DFT results

r2SCAN+rVV10 run on Sc4Ni2ZnGa in #166, point defect Li_{Ni}, 1 in 8 finished: ΔE_sub = 0.77 eV
PBEsol+D3(BJ) run on GaAlS2Se in Cm, (010) surface, 11.2 Å film finished: E_vac − E_VBM = 6.07 eV
vdW-DF-cx run on AgCu3Al12 in #69, point defect Fe_{Cu} (next to 4 Ag and 8 Al), 1 in 6 finished: mean density of states in a window of roughly ±0.4 eV centred on E_F = 0.341 states/eV per atom
PBEsol run on RbKSn2Bi2 in #156, neutral point defect v_{Bi} (site 1 of 2), 24-atom cell (remark: doubtful) finished: total magnetization of the cell = 0.334 Bohr magnetons, largest single-site spin moment (m_max) = 0.036 Bohr magnetons
PBEsol run on CdHg2Zn2Se5 in Imm2, (100) surface, 4.2 Å film finished: CBM depth below vacuum = 3.93 eV
PBEsol run on Sr4Zn3F14 in #189, point defect O_{F} (site 4 of 4), 1 in 28 finished: total magnetization of the cell = 1 Bohr magnetons, largest single-site spin moment (m_max) = 0.432 Bohr magnetons
MACE-MPA-0 (machine-learned potential) run on Cd5ZnSTe5 in Pmm2, neutral Cd interstitial, 24-atom cell, from the pure elements finished: formation energy E_f = 1.35 eV
LAK run on Pd6Ag2B in #225, neutral point defect v_{Ag}, 36-atom cell (remark: doubtful) finished: mean density of states in a window of roughly ±0.4 eV centred on E_F = 0.480 states/eV per atom
PBEsol run on 3R-CaGe2 in R-3m, (11-20) surface, 5.9 Å film finished: mean density of states in a window of roughly ±0.2 eV centred on E_F = 0.818 states/eV per atom
LAK run on MoPt2-type WPt2 finished: mean density of states in a window of roughly ±0.4 eV centred on E_F = 0.502 states/eV per atom
PET-OMat-S (machine-learned potential) run on (0001)-oriented hexagonal LaH3O3 surface, 7.6 Å film finished: surface energy γ = 0.47 J m⁻²
SOGGA run on AuCu7 in Fm-3m, neutral Cu-on-Au antisite, 32-atom cell, Cu-rich finished: formation energy E_f = 0.04 eV
optB86b-vdW run on alpha-osmium tetraphosphide in #14, neutral point defect Li_{i}, 30-atom cell, P-rich (remark: doubtful: it includes the strain energy of another functional's geometry) finished: formation energy E_f = 1.22 eV
MS-PBEl run on TaMoSSe3 in P3m1, As substituting for S (next to 3 Mo), 1 in 6 finished: mean density of states in a window of roughly ±0.4 eV centred on E_F = 0.454 states/eV per atom
HSE06 run on BaSr2Au3In9 in #42 (remark: doubtful: it includes the strain energy of another functional's geometry) finished: energy relative to the composition-weighted average of BaAuIn3 and SrAuIn3 in their I4mm forms = 2.584 meV/atom
r2SCAN+SOC run on La3HfBi5 in #193, point defect Ta_{Hf}, 1 in 4 (remark: doubtful: it includes the strain energy of another functional's geometry) finished: ΔE_sub = 1.52 eV
SevenNet-l3i5 (machine-learned potential) run on SrCa2Cu2 in #127, point defect Y_{Sr}, 1 in 6 finished: ΔE_sub = -0.02 eV
HLE16 run on (10-10)-oriented MgZnSSe surface in #186, 3.5 Å film finished: E_vac − E_VBM = 7.20 eV
HSE03 run on (101)-oriented Zr4CoPt surface in #124, 4.1 Å film finished: calculated band gap = 0.00 eV
PBE0@PBE run on Ga2TeSe in #156, 2D form, 1 layer (remark: doubtful) finished: E_vac − E_VBM = 5.85 eV
optB86b-vdW run on TaReSi in P31m, Nb substituting for Ta, 1 in 9 finished: mean density of states in a window of roughly ±0.4 eV centred on E_F = 0.581 states/eV per atom
r2SCAN run on tungsten dichloride dioxide (WO2Cl2) in #9, 2D form, 3 layers finished: E_vac − E_VBM = 8.34 eV
PBEsol+D3(BJ)+SOC run on Sr2SeBr2 in #166, 2D form, 3 layers finished: calculated direct gap E_g,dir = 3.455 eV
PBEsol run on W4Co8NiPt3 in #139 finished: mean density of states in a window of roughly ±0.4 eV centred on E_F = 0.984 states/eV per atom, energy relative to the composition-weighted average of WCo2Pt and WCo2Ni in their P4/mmm forms = 2.372 meV/atom
r2SCAN run on ZrSnS4 in #4, point defect Sc_{Zr}, 1 in 4 finished: ΔE_sub = 0.76 eV
r2SCAN run on Y3O in #182, neutral point defect Y_{i}, 24-atom cell finished: mean density of states in a window of roughly ±0.4 eV centred on E_F = 0.897 states/eV per atom
LDA run on Ge7C in #6, point defect Al_{Ge} (site 3 of 7), 1 in 28 finished: mean density of states in a window of roughly ±0.4 eV centred on E_F = 0.125 states/eV per atom
HSE06 run on Ba2GeTe2F2 in P-4m2, neutral Ba vacancy, 28-atom cell finished: calculated energy separation between the highest filled and lowest empty states = 0.197 eV
LDA run on Sr2CuFeO3S in P4/nmm finished: mean density of states in a window of roughly ±0.4 eV centred on E_F = 0.430 states/eV per atom, spin polarization near the Fermi level = -59.22 %, largest single-site spin moment (m_max) = 3.385 Bohr magnetons; vs measured: ordered moment 3.42 μB (for Fe, 1.5 K, neutron powder diffraction)
MACE-MPA-0 (machine-learned potential) run on Ni3In in P63/mmc, Bi substituting for Ni, 1 in 18 finished: ΔE_sub = 1.43 eV
r2SCAN+rVV10 run on Sc6Al2PO11 in #1, far pair (remark: doubtful: it includes the strain energy of another functional's geometry) finished: defect–defect interaction energy (negative if attractive) = 0.238 eV
vdW-DF3-opt2 run on 1T-NbS2 in P-3m1, C substituting for S, 12.5% C finished: mean density of states in a window of roughly ±0.4 eV centred on E_F = 0.371 states/eV per atom